MoO3 (Cmcm), no spin by DFT-HSE06 → volume 14.2 Å³ per atom; vs observed: MoO3 (Pnma): volume = 12.69 Å³/atom (diffraction)
WOF₂ (I4/m, no. 87) by r²SCAN+U → volume 15.2 Å³ per atom
AlMo₃C₃ (Pm-3m, no. 221) by DFT-r2SCAN → volume 11.0 Å³ per atom
VP₄ (C2/c, no. 15) by DFT-r2SCAN → volume 16.6 Å³ per atom
Tl2NbS2 (P63/mmc) by vdW-DF-cx → volume 22.9 Å³ per atom
ScRbS₂ (P6₃/mmc, no. 194) by r²SCAN+rVV10 → volume 23.9 Å³ per atom; vs observed: ScRbS2 (R-3m): volume = 23.98 Å³/atom (293 K, diffraction)
InTi₃ (I4/mmm, no. 139) by DFT-r2SCAN → volume 18.2 Å³ per atom
W₃Nb₂HfMgLi₂O₁₈ (P1, no. 1) by DFT-r2SCAN → volume 11.9 Å³ per atom
PtSi₂ (Pnnm, no. 58) by DFT-r2SCAN → volume 16.0 Å³ per atom
Ni₃CoSi₈ (C2/m, no. 12) by DFT-r2SCAN → volume 12.7 Å³ per atom
VAg₃O₄ (P-43n, no. 218) by r²SCAN+U → volume 14.2 Å³ per atom; vs observed: VAg3O4 (C2/c): volume = 14.55 Å³/atom (153 K, diffraction)
Al₂Pt₄Ba₃ (P-62m, no. 189) by vdW-DF3-opt2 → volume 26.0 Å³ per atom
Ba3AuSn22 (R3m) by DFT-r2SCAN → volume 35.3 Å³ per atom
Tl₃Te₄ (I-43d, no. 220) by r²SCAN+rVV10 → volume 31.6 Å³ per atom
In₂MgS₄ (R-3m, no. 166) by r²SCAN+rVV10 → volume 21.2 Å³ per atom; vs observed: In2MgS4 (Fd-3m): volume = 21.80 Å³/atom (diffraction)
Bi₃LuSr₃ (P2₁3, no. 198) by r²SCAN+rVV10 → volume 34.2 Å³ per atom